SrZrO3 [Pnma] was studied in r²SCAN, where its density equals 5.42 g/cm³, its energy above competing phases equals -38 meV/atom and its cohesive energy equals 6.79 eV/atom. Measurements on it find a density of 5.45 g/cm³.

TiAl2 [I41/amd] was studied in r²SCAN, where its bulk modulus equals 118 GPa.

Cu2 I4 Mg1 [I-42m] was studied in r2SCAN+rVV10, where its volume equals 31.6 Å³/atom.

Within r²SCAN, Be1 Na1 P1 [P-6m2] is found to have a density of 2.01 g/cm³, an energy above competing phases of 22 meV/atom and a cohesive energy of 3.32 eV/atom.

H7 P5 Si3 [P1] was studied in r²SCAN, where its energy of formation equals -0.06 eV/atom.

delafossite LaCuO2 [R-3m] was studied in r²SCAN, where its electronic permittivity by r2SCAN equals 4.59.

PbVO3 [P4mm] was studied in r2SCAN+U+rVV10, where its density equals 7.69 g/cm³ and its energy above competing phases equals 0 meV/atom.

Within r2SCAN+U, Ca3 Mn1 O4 [C2/m] is found to have a net moment of 0.00 μB/atom.

Within r2SCAN+rVV10, Li3Ni2Mn3O8 [R-3] is found to have a density of 5.02 g/cm³ and a cohesive energy of 4.94 eV/atom.

Within r²SCAN, Ni1 P1 Pb1 Y2 [P6_3/mmc] is found to have a density of 7.12 g/cm³, an energy above competing phases of 40 meV/atom, a cohesive energy of 4.86 eV/atom and a states at Fermi level of 0.43 per eV per atom.

Within HSE06, NaYF4 [I41/amd] is found to have a calculated least direct gap of 9.31 eV.

Within r²SCAN, Al3 B1 Si2 Y3 [P-62m] is found to have an energy of formation of -0.50 eV/atom.

AcSnN [P21/c] was studied in r2SCAN+rVV10, where its density equals 8.14 g/cm³, its energy above competing phases equals -4 meV/atom, its cohesive energy equals 4.94 eV/atom and its states at Fermi level equals 0.02 per eV per atom.

Within PBEsol+DMFT at 600 K, spinel MgMn2O4 [I4_1/amd] is found to have a magnetic ions' share of the states at the poorer edge of the gap by DMFT, taken as 0 if there is no gap or a wide band sets it of 60 % and a mean lasting moment of the Mn atoms by DMFT of 3.9 μB.

Within r²SCAN, As3 Ca2 Mn2 Ni1 [P6_3/mmc] is found to have an energy of formation of -0.90 eV/atom.

Within r²SCAN, Ir1 Mn1 P1 [Pnma] is found to have a net moment of 1.19 μB/atom.

InTaF6 [Fm-3m] was studied in PBE, where its net moment equals 0.00 μB/atom.

Ac2 Fe1 Li1 O6 [Fm-3m] was studied in r2SCAN+U, where its energy of formation equals -2.77 eV/atom.

Mn2SnS4 [Cmmm] was studied in HSE06, where its calculated band gap equals 1.44 eV.

chalcopyrite ZnSiAs2 [I-42d] was studied in HSE06, where its calculated band gap equals 1.77 eV. As measured, it has a band gap of 1.7 eV (chalcopyrite, 300 K, direct).

Bi2 Mn1 Ni1 O6 [R-3] was studied in r2SCAN+U, where its largest atomic moment equals 2.80 μB, its magnetisation equals 0.49 T and its lead of parallel spins over the best other order equals 30 meV per magnetic atom. As measured, Bi2 Mn1 Ni1 O6 (C2) has a saturation moment per atom of 0.4 μB (bulk).

BiSe2 [C2/m] was studied in r2SCAN+rVV10, where its volume equals 27.8 Å³/atom.

Within r2SCAN+rVV10, K1 Ni2 O3 [R-3m] (remark: the magnetic order is undecided) is found to have a largest atomic moment of 0.32 μB, a magnetisation of 0.00 T, a size of the spin polarisation at Fermi level of 100 % and a lead of parallel spins over the best other order of 0.0 meV per magnetic atom.

Br5 Cs1 K4 [I4/m] was studied in r2SCAN+rVV10, where its density equals 3.04 g/cm³, its energy above competing phases equals 26 meV/atom and its cohesive energy equals 3.16 eV/atom.

TaRh2B2 [P31] was studied in PBE, where its volume equals 12.3 Å³/atom.

Within r2SCAN+rVV10, Cl2 Zr1 [Pnma] is found to have a net moment of 0.00 μB/atom.

Within r²SCAN, Bi1 Cu1 La1 Sb1 [P4/nmm] is found to have a density of 8.50 g/cm³, an energy above competing phases of -4 meV/atom, a cohesive energy of 3.93 eV/atom and a states at Fermi level of 0.33 per eV per atom.

PdPtI8 [I41] was studied in HSE06, where its calculated band gap equals 0.96 eV.

Within r2SCAN+U, cubic LaCrO3 is found to have a density of 6.82 g/cm³ and an energy above competing phases of 40 meV/atom. Experiment gives LaCrO3 (perovskite, Pnma) a density of 6.74 g/cm³.

Cs2 Mn3 Te4 [C222] was studied in r2SCAN+rVV10, where its volume equals 34.5 Å³/atom. In the lab, Cs2 Mn3 Te4 (Ibam) shows a volume of 35.18 Å³/atom (108 K, diffraction).

B2 La1 Li1 O5 [C222_1] was studied in r²SCAN, where its volume equals 11.1 Å³/atom.

Within r²SCAN, Pt1 Zr1 [Pm-3m] is found to have a volume of 18.7 Å³/atom. When it is measured, the volume is 18.13 Å³/atom (diffraction).